Computed values

According to DD-RSH-CAM, Cs2POF5 in I4mm, #107 has a computed smallest direct gap of 10.21 eV.

At the PBE0 level, SnCd2Rb2Te4 in C2/m, #12 (on the lattice of Cs2Cd2SnTe4) shows a computed smallest direct gap of 2.530 eV.

At the HSE06 level, Sc2Se3 in C2/c shows a computed smallest direct gap of 1.647 eV. Experiment gives Sc2Se3 (Fddd) a band gap of 2.13 eV.

At the PBEsol level, Ga2Ru in Fddd, #70 (+2.25% biaxial strain in the (001) plane, other dimensions held) shows a computed smallest direct gap of 0.979 eV.

At the evGW@r²SCAN level, MgCd2ZnSe4 in Pm (at 0.5 GPa) shows a computed smallest direct gap of 2.578 eV.

At the r²SCAN0 level, Ge2STe in Cm, #8 (+0.5% biaxial strain in the (001) plane) shows a computed smallest direct gap of 1.462 eV.

At the PBEsol0 level, CdPb3STe3 in Amm2, #38 (on the lattice of Pb3ZnSTe3) shows a computed smallest direct gap of 1.493 eV.

At the r²SCANh level, SiSSe in Cmmm, #65 (at 4 GPa) shows a computed smallest direct gap of 2.648 eV.

According to rVV10, GaS (gallium monosulfide) in R-3m, #166 (+2.25% shear strain between [11-20] and [0001]) has a computed smallest direct gap of 1.014 eV. Measurements on GaS (3-layer polytype, R-3m) find a band gap of 2.55 eV (film, room-temperature photoluminescence).

At the HSE06 level, CdAuCsSe2 in Cmme, #67 (-1.5% biaxial strain in the (001) plane) shows a computed smallest direct gap of 3.007 eV.

At the vdW-DF2 level, W2Mo2Se7S in Cm, #8 (-1.5% uniaxial strain along [001]) shows a computed smallest direct gap of 0.872 eV.

At the HSE06 level, CuCaN in P42/mmc, #131 shows a computed smallest direct gap of 1.492 eV.

At the DD-PBE0 level, Na3LiH4Se4 in P1 shows a computed smallest direct gap of 5.058 eV.

At the HSE06+D3 level, LuScTe2BrCl in Pmm2 (+3% biaxial strain in the (001) plane, other dimensions held) shows a computed smallest direct gap of 2.025 eV, an energy relative to the unstrained cell of 16.61 meV/atom and a mean in-plane stress, positive in tension of 2.553 GPa.

At the LDA level, half-Heusler IrTiAs in F-43m, #216 (-0.5% biaxial strain in the (001) plane) shows a computed smallest direct gap of 0.992 eV.

At the DD-r²SCANH level, CaPbO2 in Pnma, #62 (at 8 GPa) shows a computed smallest direct gap of 3.713 eV.